Computed values

Within DFT-PBEsol, CuCoHf$_2$ (No. 123) (in the Ti$_2$CoCu lattice) is found to have a mean distance to the nearest neighbour of 2.580 Å and a mean distance from the Hf site to its 8 nearest neighbours of 2.580 Å.

Within PBEsol+SOC, GaAl3P2As2 (Pm) is found to have a hole mass (harmonic mean over directions) of 0.253 m_e.

Ta$_3$SiC$_4$ (No. 215) was studied in DFT-PBEsol, where its density of states within about 0.2 eV of the Fermi level equals 0.545 states/eV per atom, its shear modulus (Hill average) equals 69.23 GPa, its Young's modulus (Hill average) equals 188.0 GPa, its elastic constant C11 equals 290.2 GPa, its elastic constant C12 equals 185.1 GPa and its elastic constant C44 equals 83.23 GPa.

Within B3LYP, Al$_2$Ga$_2$AsSb$_3$ (No. 160) is found to have a calculated smallest direct gap of 1.309 eV.

As measured, FeBiO3 (R3c) has an ordered moment of 4.11 μB (rhombohedrally distorted perovskite, single crystal, for Fe). R-phase FeBiO$_3$ was studied in PBE+U, where its largest spin moment on one atom equals 4.124 μB.

ZrHf$_4$CN$_4$ (No. 160) was studied in DFT (LDA), where its density of states within about 0.2 eV of the Fermi level equals 0.292 states/eV per atom.

MoWN$_2$ (No. 164) was studied in rSCAN (remark: doubtful: it includes the strain energy of another functional's geometry), where its formation energy equals -0.44 eV/atom.

Within DFT-PBEsol, Y$_3$Sc$_2$B$_3$N$_8$ (No. 6) (remark: doubtful) is found to have a hole mass (harmonic mean over directions) of 1.258 m_e.

Within DFT-PBEsol, AgRu (No. 123) is found to have a lowest optical phonon at the zone centre (negative if imaginary) of 130.2 cm⁻¹.

FeOsLi$_2$N$_6$ (No. 148) (under an applied pressure of 4 GPa) was studied in r2SCAN+rVV10, where its net magnetic moment equals 0.03 μB/atom.

B27 TiSi ((010)-plane biaxial strain: +1.6%, cell clamped out of plane) was studied in DFT-PBEsol, where its mean distance to the nearest neighbour equals 2.493 Å, its shortest distance from Si to its first shell of neighbours equals 2.407 Å and its longest distance from Si to its first shell of neighbours equals 2.785 Å.

When Ga2AsP (alloy, F-43m) is measured, the band gap is 2.0 eV (300 K). Within GW (G₀W₀@PBE), CuAu-ordered Ga$_2$AsP is found to have a calculated band gap of 1.36 eV.

Co$_4$ScSi (No. 187) ((0001)-plane biaxial strain: -2.4%) was studied in DFT-PBE, where its density of states within about 0.2 eV of the Fermi level equals 1.165 states/eV per atom, its spin polarisation near the Fermi level equals -51.98 %, its largest spin moment on one atom equals 1.203 μB, its energy relative to the unstrained cell equals 12.41 meV/atom and its mean in-plane stress, positive in tension equals -6.395 GPa.

Within DFT (r2SCAN), InAu$_2$ (No. 139) (remark: doubtful) is found to have a density of 14.51 g/cm³.

Within DFT (LDA), AlBN2 (Pmc21) (+2% uniaxial strain along [100]) (remark: doubtful) is found to have a hole mass (harmonic mean over directions) of 1.048 m_e.

Ru2PtNi (P2/m) was studied in DFT-PBE, where its formation energy equals 0.11 eV/atom.